Simulation summary

We ran DFT (LDA) on PtS2O8 [C2/m] and found that its V/N is 12.5 Å^3/atom.
We ran PET-OMat-S (machine-learned potential) on iridium pernitride [P21/c, #14] (+0.5% strain applied along the [010] axis) and found that its V/N is 9.4 Å^3/atom.
We ran HSE06+D3 on β-InSe [P63/mmc] (+2% uniaxial strain along [0001]) and found that its calculated band gap Eg is 1.41 eV. In experiments on InSe (P63/mmc), the band gap is 1.34 eV (as the energy of the lowest free exciton, at 17 K, by optical absorption, on a single crystal).
When C8Br8O2Te2 [P-1, #2] is calculated with HSE06+D3, the V/N is 25.3 Å^3/atom.
We ran DFT-r2SCAN on Ti5Pt4NiGe5 [R3m, #160] (under 1.5 GPa) and found that its ΔV/V0 is -0.888 %.
We ran DFT-PBEsol on Nb7Ti [I4/mmm, #139] and found that its lowest zone-center optical phonon frequency (negative if imaginary) is 106.1 cm-1.
When antiperovskite Sc3InN is calculated with DFT-PBEsol, the DOS within ~0.2 eV of EF is 0.463 states/eV per atom.
When Mg3Pd2Zn [Cmmm, #65] is calculated with DFT-r2SCAN, the E_f is -0.53 eV/atom.